| Compound | Symmetry | System | expt. | Theory | Volume [Å³ per atom] |
|---|---|---|---|---|---|
| Al2TaC3 | P-3m1 | - | - | r²SCAN | 10.3 |
| CoHf2 | I4/mcm, no. 140 | - | - | r²SCAN | 17.8 |
| Al2Li2TeSe3 | C2, no. 5 | - | - | GGA-PBEsol | 24.4 |
| TlGeSbBr6 | P312, no. 149 | - | - | HSE | 37.4 |
| MoNbZr | Imma, no. 74 | - | - | r²SCAN+SOC | 19.2 |
| CrTiCN | R3m | at 7.5 GPa | - | OFR2 | 9.0 |
| Ti4C2SbAs | P-6m2, no. 187 | - | - | MS-PBEl | 14.1 |
| Pd2AlIn3 | Pn-3m | - | - | PET-OMAD-S (machine-learned potential) | 20.4 |
| Ca2Zn4Si3Ge | Amm2 | - | - | PET-MAD-S 1.6 (machine-learned potential) | 18.2 |
| KRbAl2S4 | Pm | - | - | GGA-PBEsol | 30.0 |
| W2Ti3 | R-3m, no. 166 | - | - | HSE | 16.4 |
| Ca2Ir2Ag | Immm | - | - | r²SCAN | 21.3 |
| YTeF | C2/m, no. 12 | - | - | r²SCAN+D3(BJ)-ATM | 24.2 |
| Pb3Ca2O8 | C2/m, no. 12 | at 15 GPa | - | GGA-PBEsol | 13.5 |
| Mo2YSi2C | P4/mmm, no. 123 | - | - | r²SCAN | 15.6 |
| Hg3S2Te | P3m1 | - | - | r²SCAN | 29.0 |
| Zr3S2Se4 | P-3m1, no. 164 | - | - | rVV10 | 25.0 |
| chalcopyrite MgSiP2 | - | under uniaxial strain of -2.25% in the [001] direction | unstrained MgSiP2 (I-42d): volume 20.65 Å³/atom (diffraction) | WC | 20.8 |
| Mg3N2 | R-3c, no. 167 | at 16 GPa | - | PET-OMat-S (machine-learned potential) | 11.0 |
| Cu2SiTe3 | Imm2, no. 44 | - | - | HSE | 26.3 |
| Co4Lu3LaSi4 | I4mm, no. 107 | - | - | PET-OMat-S (machine-learned potential) | 17.3 |
| Zr2N | R-3m, no. 166 | - | - | PET-OMat-S (machine-learned potential) | 16.4 |
| La2PdZnAs2O2 | P-4m2 | +2.4% biaxial strain in the (110) plane | - | r²SCAN | 19.3 |
| YP5 | P2_1/m, no. 11 | - | - | GGA-PBEsol | 19.5 |
| Cd3SnSe4 | Pm-3m | - | - | r²SCAN | 23.9 |
| BaSrTe2 | R-3m | - | - | HSE | 40.5 |
| Al2Mo3Nb3 | R32, no. 155 | - | - | mBEEF | 15.9 |
| CoFe4Cr | F-43m, no. 216 | - | - | r²SCAN+rVV10 | 12.4 |
| Zr2TaNbGe2 | Immm | +1.5% biaxial strain in the (001) plane | - | r²SCAN | 19.0 |
| GaAu2Sr | R-3m, no. 166 | - | - | GGA-PBEsol | 23.1 |
| Ga3NP2 | Imm2, no. 44 | - | - | GGA-PBEsol | 16.8 |
| Ga2Al3P3Se3 | Pmm2, no. 25 | - | - | rSCAN | 22.5 |